Calculated properties

SevenNet-l3i5 (machine-learned potential) predicts that monoclinic Sr₂SnS₃ (C2/m) has a volume per atom of 27.4 Å³ per atom. DFT-PBEsol predicts that tetragonal Fe₄IrMnSi₂ (P-4m2) has a volume per atom of 11.2 Å³ per atom. DFT-PBEsol predicts that MgCdS2 (P3m1) has a volume per atom of 23.7 Å³ per atom. DFT-r2SCAN predicts that cubic CrPd₁₂ (Im-3) (remark: not the ground state) has a volume per atom of 15.3 Å³ per atom. HSEsol+SOC gives Al2SiSe (R-3m) a volume per atom of 18.0 Å³ per atom. r2SCAN+D3(BJ) predicts that orthorhombic SiSSe (P222₁) has a volume per atom of 22.9 Å³ per atom. DFT-r2SCAN predicts that tetragonal Ba₂Pt₃CuSn₄ (P-4m2) (at p = 1 GPa) has a volume per atom of 23.8 Å³ per atom. r2SCAN+D3(BJ) gives orthorhombic Ca₂CdO₃ (Immm) a volume per atom of 13.3 Å³ per atom. DFT-PBEsol predicts that Pb4SnSe2Te3 (R3m) has a volume per atom of 30.9 Å³ per atom. DFT-HSE06 predicts that rhombohedral BiOF (R-3m) (at p = 3 GPa) has a volume per atom of 15.0 Å³ per atom. In experiments on BiOF (P4/nmm) at ambient pressure, the volume is 14.66 Å³/atom (diffraction). PET-MAD-S 1.6 (machine-learned potential) predicts that LiAgIn2Se4 (I-4) (+2% biaxial strain in the (100) plane) has a volume per atom of 27.4 Å³ per atom. PET-OMat-S (machine-learned potential) gives TlRbLi2TeSe (Pm) (-1.5% biaxial strain in the (001) plane) a volume per atom of 28.4 Å³ per atom. rev-vdW-DF2 predicts that monoclinic Bi₂Sb₂STe₅ (P2/m) ((001)-plane biaxial strain: +1%) has a volume per atom of 32.7 Å³ per atom. PET-MAD-S 1.6 (machine-learned potential) predicts that cubic Ni₃AuSe (Pm-3m) has a volume per atom of 15.8 Å³ per atom. PET-OMat-S (machine-learned potential) predicts that ZrPd5Ga (P4/mmm) (+2% uniaxial strain along [001]) has a volume per atom of 16.6 Å³ per atom. DFT-r2SCAN gives orthorhombic TaPtSi (Pnma) ((001)-plane biaxial strain: -0.75%) a volume per atom of 15.0 Å³ per atom. PET-OMat-S (machine-learned potential) predicts that monoclinic YHfFe₂CGe₂ (Cm) has a volume per atom of 15.1 Å³ per atom. DFT-r2SCAN gives tetragonal MgCdZn₂Te₄ (I-4m2) a volume per atom of 25.5 Å³ per atom. DFT-r2SCAN gives Ga3B3As4Sb2 (P3m1) a volume per atom of 19.7 Å³ per atom. DFT-HSE06 gives MgHg2Zn2Te5 (C2221) a volume per atom of 32.4 Å³ per atom. r2SCAN+D3(BJ) gives WSBr4 (P-1) a volume per atom of 29.4 Å³ per atom. As measured, WSBr4 (P21/c) has a volume of 29.21 Å³/atom (diffraction). DFT-PBEsol gives CeGa (Cmcm) (-1% biaxial strain in the (001) plane) a volume per atom of 23.8 Å³ per atom. DFT-r2SCAN gives orthorhombic Sc₂Zn₅In (Amm2) a volume per atom of 17.2 Å³ per atom. DFT-PBEsol predicts that MgCoNi3O8 (R-3m) (+3% biaxial strain in the (11-20) plane) has a volume per atom of 10.5 Å³ per atom. DFT (LDA) gives tetragonal K₂ZnH₄ (I4/mmm) a volume per atom of 13.1 Å³ per atom. CHGNet 0.3.0 (machine-learned potential) predicts that tetragonal HfS (I4₁md) has a volume per atom of 17.3 Å³ per atom. DFT-PBEsol predicts that tetragonal V₂N (P4₂/mnm) has a volume per atom of 10.4 Å³ per atom. DFT-HSE06 predicts that GaO (Imm2) has a volume per atom of 15.5 Å³ per atom. rVV10 predicts that GeClF3 (Cmc21) (at 4 GPa) has a volume per atom of 15.3 Å³ per atom. DFT-r2SCAN gives LiNbO3-type ZnGeO₃ (R3c) ((11-20)-plane biaxial strain: -2.4%) a volume per atom of 9.2 Å³ per atom. DFT-r2SCAN predicts that Ag6AlIn3 (Cm) has a volume per atom of 19.0 Å³ per atom. PET-MAD-S 1.6+D3(BJ) (machine-learned potential) gives triclinic LaY₅Sc₂O₁₂ (P1) (at p = 3 GPa) a volume per atom of 14.1 Å³ per atom.